Calculated properties

According to HSEsol, a Br4 Fr5 I1(100) slab (Immm) (10.5 Å film) has a calculated electronic band gap of 4.1 eV. At the HSE level, C4 Si1 Ta1 Ti2 (P3m1) shows a calculated electronic band gap of 0.0 eV. At the r²SCAN+D3(BJ) level, the (010) surface of CdSnZnO3 (P21/m) (6.6 Å film) shows a calculated electronic band gap of 0.9 eV. According to GGA-PBEsol, a (100) slab of zirconium sulfide (ZrS2) (P21/m) (4.8 Å film) has a calculated electronic band gap of 0.8 eV. When bulk ZrS2 (1T, P-3m1) is measured, the band gap is 1.68 eV. At the GGA-PBEsol level, a slab model of the (100) surface of ZrTiAg intermetallic (about 9 Å thick, with Hg for the outermost Ag) shows a calculated electronic band gap of 0.0 eV. According to HSE, a (010) slab of gold tin antimonide (AuSn3Sb) (P21/c) (6.7 Å film) has a calculated electronic band gap of 0.0 eV. According to HSE, lanthanum tin telluride (La5SnTe4) (I4/m) has a calculated electronic band gap of 0.0 eV. According to HSE06@PBE, Hf1 O8 Si1 Sn2 (Immm) has a calculated electronic band gap of 3.9 eV. According to r²SCAN+rVV10, a (100) slab of Ca2MgNi2 intermetallic (Immm) (8.3 Å film) has a calculated electronic band gap of 0.0 eV. At the HSE level, Ni5S5O3 (Cm) shows a calculated electronic band gap of 0.0 eV. According to r²SCANh, Ba3 O1 Si1 (I4/mcm) has a calculated electronic band gap of 0.5 eV. In experiments on Ba3 O1 Si1 (orthorhombic inverse perovskite, Pnma), the band gap is 0.62 eV (ceramic, 300 K, diffuse reflectance). According to HISS, a (10-10) slab of Pt3Cu2 intermetallic (P-3m1) (9.4 Å film) has a calculated electronic band gap of 0.0 eV. According to GGA-PBEsol, a (100) slab of hafnium nickel silicide (HfNiSi2) (P4/nmm) (14.6 Å film) has a calculated electronic band gap of 0.0 eV. At the r²SCAN level, a (100) slab of Pt3Cu4 intermetallic (C2/m) (15.6 Å film) shows a calculated electronic band gap of 0.0 eV. At the HISS level, V2Mo5 intermetallic (C2/m) shows a calculated electronic band gap of 0.0 eV. According to vdW-DF3-opt2, Ag2CuAl (C2/m) has a calculated electronic band gap of 0.0 eV. According to HSE, a C14 Laves phase ScTc2(10-10) slab (P63/mmc) (4.5 Å film) has a calculated electronic band gap of 0.0 eV. In the lab, bulk ScTc2 (P63/mmc) shows a band gap of 0 eV (a metal, no gap). According to r²SCAN+D3(BJ), Bi1 P4 S4 Sb3 (P1) has a calculated electronic band gap of 1.0 eV. According to HSE, FePd2Au intermetallic (P4/mmm) has a calculated electronic band gap of 0.0 eV. At the PBEsol+D3(BJ) level, C1 Cd1 N2 (C2/m) shows a calculated electronic band gap of 2.3 eV. At the HSE level, a (110) slab of ZrTiCoPd intermetallic (P4mm) (4.2 Å film) shows a calculated electronic band gap of 0.0 eV. According to MS1, a (110) slab of calcium molybdenum oxide (CaMoO4) (I41/amd) (10.4 Å film) has a calculated electronic band gap of 4.1 eV. As measured, bulk CaMoO4 (tetragonal scheelite, I41/a) has a band gap of 3.79 eV (powder, UV-vis diffuse reflectance). At the r²SCAN level, TiCuNi4 (R3m) shows a calculated electronic band gap of 0.0 eV. At the r²SCAN level, a (110) slab of MgW4Ir5 intermetallic (P4/mmm) (7.9 Å film) shows a calculated electronic band gap of 0.0 eV.